Computed values

Task: estimate the PBE result for ZnMnS₂ in Cm.
Answer: a-axis lattice constant 6.626 Å, unit-cell edge length b 3.880 Å, cell length c 6.772 Å, mass density 3.720 g/cm^3, average nearest-neighbour interatomic distance 2.349 Å and β (conventional cell) 109.0 deg

Q: What does PBE give for Cs4SnPI3 in P-6m2 (+1.5% uniaxial strain along [0001])?
A: The a-axis lattice constant is 10.98 Å, the cell length c is 5.073 Å, the mass density is 3.327 g/cm^3, the average nearest-neighbour interatomic distance is 3.508 Å, the minimum first-shell coordination distance d_min of Cs is 3.544 Å and the d_max from Cs to its first coordination shell is 4.359 Å.

Q: What does PBE give for SrHfO3 in Cmcm (+0.5% uniaxial strain along [100])?
A: The a-axis lattice constant is 8.220 Å, the unit-cell edge length b is 8.258 Å, the cell length c is 8.218 Å, the mass density is 7.481 g/cm^3, the average nearest-neighbour interatomic distance is 2.197 Å and the minimum first-shell coordination distance d_min of O is 2.083 Å.
In experiments on unstrained SrHfO3 (orthorhombic perovskite, Pnma), the density is 7.6 g/cm³.

Q: What does PBEsol give for Sn₂CoNi₅ in Amm2 (at 5 GPa)?
A: The a-axis lattice constant is 4.145 Å, the unit-cell edge length b is 5.174 Å, the cell length c is 9.031 Å, the mass density is 10.11 g/cm^3, the average nearest-neighbour interatomic distance is 2.500 Å and the average Co-site bond length (12 nearest neighbors) is 2.570 Å.

Task: estimate the PBEsol result for ZrHfCN in P2₁/m.
Answer: a-axis lattice constant 5.614 Å, unit-cell edge length b 3.239 Å, cell length c 5.620 Å, mass density 10.20 g/cm^3, average nearest-neighbour interatomic distance 2.278 Å and β (conventional cell) 109.5 deg

Task: estimate the r2SCAN result for ZrAl₂SrO₆ in P4/mmm (at 4 GPa).
Answer: a-axis lattice constant 3.662 Å, cell length c 7.330 Å, mass density 5.555 g/cm^3, average nearest-neighbour interatomic distance 1.968 Å, minimum first-shell coordination distance d_min of Al 1.811 Å and d_max from Al to its first coordination shell 1.853 Å

Task: estimate the PBE result for GeSi₂N₄ in Pm.
Answer: a-axis lattice constant 7.812 Å, unit-cell edge length b 2.996 Å, cell length c 7.841 Å, mass density 3.849 g/cm^3, average nearest-neighbour interatomic distance 1.763 Å and β (conventional cell) 119.6 deg

Task: estimate the PBEsol result for ZnCaO₂ in P3m1 (+1% biaxial strain in the (0001) plane).
Answer: a-axis lattice constant 3.258 Å, cell length c 15.21 Å, mass density 4.897 g/cm^3, average nearest-neighbour interatomic distance 2.248 Å, minimum first-shell coordination distance d_min of O 2.205 Å and d_max from O to its first coordination shell 2.350 Å

Q: What does PBEsol give for RuSrBaO₄ in I4mm?
A: The a-axis lattice constant is 3.885 Å, the cell length c is 13.07 Å, the mass density is 6.564 g/cm^3, the average nearest-neighbour interatomic distance is 2.154 Å, the minimum first-shell coordination distance d_min of Sr is 2.563 Å and the d_max from Sr to its first coordination shell is 2.752 Å.

Q: What does PBE+D3(BJ) give for ReWSe₄ in P-6m2 (at 2 GPa)?
A: The a-axis lattice constant is 3.234 Å, the cell length c is 12.51 Å, the mass density is 10.06 g/cm^3, the average nearest-neighbour interatomic distance is 2.525 Å, the minimum first-shell coordination distance d_min of Re is 2.523 Å and the d_max from Re to its first coordination shell is 2.523 Å.

Task: estimate the PBEsol result for HfZrGe2O8 in I-4m2.
Answer: a-axis lattice constant 6.678 Å, cell length c 6.253 Å, mass density 6.467 g/cm^3, average nearest-neighbour interatomic distance 1.811 Å, minimum first-shell coordination distance d_min of Ge 1.749 Å and d_max from Ge to its first coordination shell 1.751 Å

Q: What does r2SCAN give for anti-CdCl2-type Cs₂O in R-3m (+1.2% biaxial strain in the (0001) plane)?
A: The a-axis lattice constant is 4.238 Å, the cell length c is 19.97 Å, the mass density is 4.518 g/cm^3, the average nearest-neighbour interatomic distance is 2.864 Å, the minimum first-shell coordination distance d_min of Cs is 2.864 Å and the d_max from Cs to its first coordination shell is 2.864 Å.
In the lab, unstrained Cs2O (R-3m) shows a density of 4.65 g/cm³. In the lab, unstrained Cs2O (anti-CdCl2 type, R-3m) shows a = 4.256, c = 18.99 Å (single crystal, single-crystal X-ray diffraction).

Q: What does PBEsol give for SnInAg₂ in P3m1 (-1.6% biaxial strain in the (0001) plane)?
A: The a-axis lattice constant is 3.093 Å, the cell length c is 19.87 Å, the mass density is 9.065 g/cm^3, the average nearest-neighbour interatomic distance is 2.942 Å, the minimum first-shell coordination distance d_min of Sn is 2.991 Å and the d_max from Sn to its first coordination shell is 3.492 Å.

Task: estimate the PBE result for Hf9Re4Co in P63/mmc.
Answer: a-axis lattice constant 8.563 Å and cell length c 8.466 Å

Task: estimate the PBEsol result for NiCoRuSi₆ in I4mm (at 4.5 GPa).
Answer: a-axis lattice constant 3.754 Å, cell length c 16.75 Å, mass density 5.445 g/cm^3, average nearest-neighbour interatomic distance 2.308 Å, minimum first-shell coordination distance d_min of Co 2.275 Å and d_max from Co to its first coordination shell 2.302 Å

Q: What does PBE+U give for NiSrLiF₆ in P-31c?
A: The a-axis lattice constant is 5.225 Å and the cell length c is 10.44 Å.
In experiments on NiSrLiF6 (P-31c), a = 5.124, c = 10.341 Å (Guinier-de Wolff X-ray powder diffraction).

Q: What does PBE give for Sn₂CuAgNi₄ in R-3m (+1.6% biaxial strain in the (0001) plane)?
A: The a-axis lattice constant is 4.370 Å, the cell length c is 20.98 Å, the mass density is 9.240 g/cm^3, the average nearest-neighbour interatomic distance is 2.560 Å, the minimum first-shell coordination distance d_min of Sn is 2.559 Å and the d_max from Sn to its first coordination shell is 3.071 Å.

Task: estimate the PBEsol result for C54 TiSi₂ in Fddd (+1% biaxial strain in the (001) plane).
Answer: a-axis lattice constant 4.806 Å, unit-cell edge length b 8.259 Å, cell length c 8.481 Å, mass density 4.106 g/cm^3, average nearest-neighbour interatomic distance 2.527 Å and minimum first-shell coordination distance d_min of Ti 2.539 Å
Experiment gives TiSi2 (Fddd) a = 4.8, b = 8.27, c = 8.55 Å (quoted from Rosenkranz and Frommeyer, on the paper's own axes). Experiment gives unstrained TiSi2 (C54, Fddd) a density of 4.04 g/cm³.

Q: What does PBE give for Ti₂LaLiO₆ in I-42m (at 1.5 GPa)?
A: The a-axis lattice constant is 5.409 Å, the cell length c is 7.797 Å, the mass density is 4.915 g/cm^3, the average nearest-neighbour interatomic distance is 2.053 Å, the minimum first-shell coordination distance d_min of Li is 2.402 Å and the d_max from Li to its first coordination shell is 2.705 Å.

Task: estimate the PBE+U result for Zn₅GdEr₄ in P4/mmm.
Answer: a-axis lattice constant 3.550 Å and cell length c 17.79 Å

Q: What does PBE give for BaSb2 in P21/m?
A: The a-axis lattice constant is 5.251 Å, the unit-cell edge length b is 4.460 Å, the cell length c is 9.503 Å, the mass density is 5.797 g/cm^3, the average nearest-neighbour interatomic distance is 3.153 Å and the β (conventional cell) is 101.4 deg.

Task: estimate the PBEsol result for ordered InP₀.₃₇₅As₀.₂₅Sb₀.₃₇₅ in Pm.
Answer: a-axis lattice constant 7.559 Å, unit-cell edge length b 8.718 Å, cell length c 7.569 Å, mass density 5.386 g/cm^3, average nearest-neighbour interatomic distance 2.613 Å and β (conventional cell) 109.3 deg

Task: estimate the PBEsol result for a 2D slab of C.
Answer: a-axis lattice constant 2.461 Å, average nearest-neighbour interatomic distance 1.421 Å, thickness between the outermost atoms 0.000 Å, minimum first-shell coordination distance d_min of C 1.421 Å and d_max from C to its first coordination shell 1.421 Å

Q: What does PBE give for ZnO in F-43m?
A: The a-axis lattice constant is 4.619 Å, the mass density is 5.486 g/cm^3 and the average nearest-neighbour interatomic distance is 2.000 Å.
Measurements on it find a = 4.47 Å (zinc-blende). Measurements on ZnO (zincite, P63mc) find a density of 5.68 g/cm³ (from specific gravity).